Computed values

As measured, Ga0.25Al0.75N (alloy, wurtzite, P63mc) has a band gap of 5.25 eV (film, 300 K, deep-UV photoluminescence). HSEsol gives trigonal ordered Ga0.25Al0.75N in P3m1, #156 a calculated band gap of 4.47 eV. When HgS (F-43m) is measured, the volume is 25.05 Å³/atom (diffraction). GGA-PBEsol gives hexagonal mercury sulfide (HgS) in P63mc, #186 a volume of 25.5 Å³ per atom.